DFT results

| Formula | Symmetry | Method | Result | observed |
|---|---|---|---|---|
| Ni2Rb3O4 | Cmcm | r²SCAN | net magnetic moment 0.11 μB/atom | - |
| PdMnF6 | Fm-3m | HSE | largest atomic moment 2.63 μB; magnetisation 0.47 T; lead of parallel spins over the best other order 32 meV per magnetic atom | - |
| RhMnKS3 | Cmcm | r²SCAN | net magnetic moment 0.00 μB/atom | - |
| CsNaPtS2 | Cmc21 | r2SCAN+rVV10 | density 5.10 g/cm³; cohesive energy 3.85 eV/atom | - |
| TaNiAl | Cmcm | r²SCAN | volume 13.8 Å³/atom | - |
| Rh2CoNb5 | P-4m2 | GGA-PBE | density 9.30 g/cm³; cohesive energy 6.63 eV/atom; states at Fermi level 1.21 per eV per atom | - |
| Mo2KO6 | P4/m | r²SCAN | density 4.68 g/cm³; energy above competing phases 12 meV/atom; cohesive energy 5.43 eV/atom; states at Fermi level 0.15 per eV per atom | - |
| W4GeSi | I422 | r²SCAN | volume 14.8 Å³/atom | - |
| InCoBa2O5 | Imma | the learned potential PET-OMATPES, at its own relaxed structure and not DFT's | volume in a learned potential, at its own relaxed structure 15.66 Å³ per atom; formation energy in a learned potential, at its own relaxed structures -2.230 eV per atom; energy above rivals in a learned potential, at its own relaxed structures -31 meV per atom | - |
| Na4VO4Cl | P4/nmm | GGA-PBE | computed band gap 3.51 eV | - |
| Tl2CsSbF6 | R3 | r2SCAN+rVV10 | computed band gap 3.82 eV | - |
| CaZnOS | P63mc | r2SCAN+rVV10 | volume 17.1 Å³/atom | - |
| Ag3CsO4 | P4/mmm | r²SCAN | formation energy -0.40 eV/atom | - |
| CdFeMo2O8 | I-4 | r2SCAN+U | computed least direct gap 1.87 eV | - |
| MnCoLiO4 | Imma | PBE+U | largest atomic moment 2.79 μB; magnetisation 0.00 T; lead of parallel spins over the best other order -2 meV per magnetic atom | - |
| CrCo5NaS7 | P3m1 | r²SCAN | formation energy -0.70 eV/atom | - |
| AlMgCsSe3 | Cmcm | r2SCAN+rVV10 | formation energy -1.39 eV/atom | - |
| Sr3AsN | Pnma | r2SCAN+rVV10 | formation energy -1.14 eV/atom | - |
| Si3N4 | Cmc21 | HSE | computed band gap 2.38 eV | Si3N4 (amorphous): band gap = 5.0 eV (stoichiometric) |
| Cu2USi2 | I4/mmm | r²SCAN | computed band gap 0.00 eV | band gap = 0 eV (a metal, no gap) |
| PuZr2Si2Te2 | I4/mmm | GGA-PBE | largest atomic moment 5.51 μB; magnetisation 0.47 T; size of the spin polarisation at Fermi level 58 %; lead of parallel spins over the best other order 2 meV per magnetic atom | - |
| Mo3NaTe3 | P63/m | HSE | computed band gap 0.00 eV | - |
| NbI3 | C2/m | r2SCAN+rVV10 | largest atomic moment 1.14 μB; magnetisation 0.00 T; lead of parallel spins over the best other order -45 meV per magnetic atom | - |
| HfRbFrF6 | F-43m | r²SCAN | net magnetic moment 0.00 μB/atom | - |